Simulation summary

MgCd$_{2}$HgSe$_{4}$ (Pmm2) by GLLB-SC -> CBM effective mass 0.11 m0
Ti$_{2}$SiGe (P$\bar{6}$m2) by r²SCAN -> atomic volume 17.5 Å³ per atom
Hf$_{2}$TaSe$_{6}$, 2D slab by GGA-PBE -> density of electronic states g(E) within roughly 0.2 eV on either side of the Fermi level 0.325 states/eV per atom
BiRuFe2O6 (R3), at 5 GPa by GGA-PBEsol (remark: not the ground state) -> atomic volume 10.6 Å³ per atom
LiAu$_{2}$As$_{2}$ (I4/mmm) by GGA-PBE -> enthalpy of formation -0.08 eV atom⁻¹
PF$_{4}$Cl (P4/nmm) by GGA-PBE -> enthalpy of formation -1.92 eV atom⁻¹
ScYAl$_{2}$O$_{6}$ (P4/mmm) by GGA-PBEsol -> direction-averaged hole mass m$_{h}$ (harmonic mean) 0.690 m0
WMoAl$_{10}$ (P312), at 8 GPa by LDA -> calculated E$_{gap}$ 0.00 eV
Li$_{4}$Pt$_{2}$AgAl (R$\bar{3}$m) by MACE-MPA-0 (machine-learned potential) (remark: without LO-TO splitting) -> highest phonon wavenumber at q = 0 (without LO–TO splitting) 458 cm-1
CdI2-type hafnium diselenide, +0.75% biaxial strain in the (0001) plane by GW (G0W0@LDA) -> calculated smallest direct gap 1.920 eV; vs experiment: unstrained HfSe2 (1T, P-3m1): smallest direct gap = 2.02 eV (reflectivity)
Mo$_{2}$S$_{2}$SeTe (P3m1) by LDA (remark: doubtful: it includes the strain energy of another functional's geometry) -> enthalpy of formation -0.71 eV atom⁻¹
Dy$_{2}$V$_{3}$Ir (P6$_{3}$/mmc) by GGA-PBE -> enthalpy of formation -0.14 eV atom⁻¹
LaYIn$_{2}$O$_{6}$ (P4/mmm) by r²SCAN -> atomic volume 13.9 Å³ per atom
Ag$_{3}$Sn (Pm$\bar{3}$m) by r²SCAN -> density of electronic states g(E) within roughly 0.2 eV on either side of the Fermi level 0.289 states/eV per atom, average v$_{F}$ 12.11 10⁵ m/s
LiCaP (P-62m) by GGA-PBE -> atomic volume 19.6 Å³ per atom
Ba$_{2}$Sr$_{2}$Sn$_{3}$Si$_{5}$ (Cm), -3% biaxial strain in the (001) plane by revTPSS -> calculated E$_{gap}$ 0.00 eV
InAl$_{5}$N$_{5}$Sb (P3m1), -2% biaxial strain in the (0001) plane by GGA-PBEsol -> relative change in the (0001) interplanar spacing 1.774 %
W$_{2}$ZrS$_{3}$Se$_{3}$, 2D slab by GGA-PBEsol -> calculated E$_{gap}$ 0.35 eV
chalcopyrite BeSiAs$_{2}$ by HSE06@PBE -> calculated E$_{gap}$ 1.67 eV
Bi$_{2}$FeAlO$_{6}$ (C2/m) by GGA-PBEsol -> atomic volume 11.0 Å³ per atom
CrMnBi2 (Pnnm) by r²SCAN -> net magnetic moment μ 1.75 Bohr magnetons per atom
AlTaC$_{2}$ (P6$_{3}$mc) by GGA-PBEsol -> elastic tensor component C$_{13}$ 125.5 GPa, elastic tensor component C$_{33}$ 160.2 GPa, elastic tensor component C$_{44}$ 74.41 GPa
CoNiSi$_{4}$ (P4/mmm), -4.5% biaxial strain in the (001) plane by LDA -> atomic volume 11.9 Å³ per atom
matlockite (PbFCl) (P4/nmm), +3% biaxial strain in the (001) plane, other dimensions held by WC -> direction-averaged hole mass m$_{h}$ (harmonic mean) 1.389 m0